| Compound | Space group | Case | Method | Remark | WF [eV] | experimental value |
|---|---|---|---|---|---|---|
| (0001)-oriented C40 TaGe2 surface | - | thickness t = 6.7 Å | PBEsol | - | 4.38 | - |
| GeSb2Se2Te2 | #160 | sheet, 2-layer stack | rev-vdW-DF2 | doubtful | 5.97 | - |
| (110)-oriented tetragonal CrB surface | - | thickness t = 5.1 Å | PBEsol | - | 5.12 | CrB (Cmcm): work function 3.03 eV (298 K) |
| (111)-oriented L12 CuNi3 surface | - | thickness t = 8.1 Å | r2SCAN | doubtful | 4.99 | - |
| NbWSi4 | C2/m | (100) surface, 12.1 Å film | PBE | - | 4.26 | - |
| (100)-oriented ZrCuSi2 surface | #129 | thickness t = 5.5 Å | PBE | - | 4.22 | - |
| MgSiN2 | R-3m | (10-10) surface, 4.1 Å film | HSEsol | doubtful: the step to a band edge, which was taken from another method's bands, may not hold here | 3.50 | - |
| TiSi2 | - | (001) film, about 9 Å thick, with Hf for the outermost Ti | PBEsol | - | 3.40 | - |
| NiCu2 | - | (010) film, thickness of about 11 Å, with substitution of the outermost Cu by Ag | WC | - | 4.69 | - |
| AlAs | - | (001) film, thickness of about 8 Å, with substitution of the outermost Al by B | PBE | - | 5.26 | - |
| AlN | - | Si(Al) center in a sheet, substituted fraction x = 1/16 | PBE | doubtful: the k-mesh, or the interpolation on it, may be too coarse | 2.36 | - |
| (010)-oriented PtPdSi2 surface | #26 | thickness t = 18.2 Å | rev-vdW-DF2 | - | 5.06 | - |
| InSbTe3 | C2/m | sheet, 1 layer | PBE+D3(BJ) | - | 4.94 | - |
| Sb2Te3 | - | P(Te) center (3-fold site) in a sheet, 3.7% P doping | PBE | - | 5.03 | - |
| (001)-oriented cubic Mo4GaS8 surface | - | thickness t = 14.7 Å | r2SCAN | doubtful | 5.19 | - |
| (111)-oriented Pd surface | #225 | thickness t = 8.9 Å | WC | - | 5.36 | work function 5.55 eV ((111) face) |
| Ru2Al3 | I4/mmm | (001) surface, 21.5 Å film | PBEsol | - | 3.35 | - |
| (101)-oriented PtPb4 surface | #125 | thickness t = 4.4 Å | r2SCAN+SOC | - | 3.90 | - |
| (001)-oriented ε-Ti2N surface | #136 | thickness t = 6.1 Å | PBE | - | 3.16 | - |
| (11-20)-oriented TiMoC2 surface | #166 | thickness t = 9.1 Å | r2SCAN | - | 3.98 | - |
| NiH | Fm-3m | (110) surface, 11.7 Å film | r2SCAN | - | 4.43 | - |
| (100)-oriented Pt2Ni3 surface | #12 | thickness t = 3.7 Å | PBEsol | - | 5.14 | - |
| (11-20)-oriented 2H-LiNbS2 surface | - | thickness t = 5.0 Å | LDA | - | 4.50 | - |
| (10-10)-oriented ZrN surface | #194 | thickness t = 11.0 Å | PBEsol | - | 4.01 | ZrN (Fm-3m): work function 3.9 eV |
| Hf2VS4Se2 | #8 | sheet, 2-layer stack | LDA | doubtful | 5.92 | - |
| YCI | - | sheet | revPBE | - | 4.34 | - |
| ordered Zr0.5Ti0.5Si | - | (100) film, slab thickness of about 10 Å, indexed in the ordered cell, Zr atoms nearest the surface replaced with Nb | PBEsol | - | 4.06 | - |
| (110)-oriented CoNiAl2 surface | #123 | thickness t = 6.0 Å | r2SCAN | - | 4.87 | - |
| (11-20)-oriented MnBi surface | #194 | thickness t = 6.3 Å | LDA | - | 4.41 | - |
| (101)-oriented Co2B surface | #140 | thickness t = 8.1 Å | PBE | - | 4.67 | - |
| MnP | - | (100) film, slab thickness of about 8 Å | LDA | - | 5.16 | - |
| (001)-oriented delta-TiN surface | - | thickness t = 8.4 Å | WC | - | 2.80 | TiN (Fm-3m): work function 3.75 eV |